First-principles data

* Si2CGe [P-4m2, tetragonal]: GFN1-xTB (tight binding) atomic volume 16.3 Å^3/atom
* ordered Sn0.25Si0.75 [Fmm2, orthorhombic], +1% uniaxial strain along [001]: PBE (remark: doubtful: the gap is so narrow that the bands may be crossed or inverted) computed E_g (direct) 0.303 eV
* RuPtPdNi [Pmmm], +3% shear strain between [001] and [010]: PBEsol (remark: doubtful) average Fermi velocity 2.977 10⁵ m/s
* ThCr2Si2-type KNi2Se2: PBE unit-cell parameter a 3.962 Å, cell length c 13.10 Å, density 5.076 g/cm³, mean distance to the closest neighbouring atom 2.590 Å, shortest Ni–X distance (X in the first shell) 2.384 Å, longest Ni–X distance (X = first-shell neighbor) 2.384 Å [measured: a = 3.909, c = 13.412 Å (300 K, diffraction)]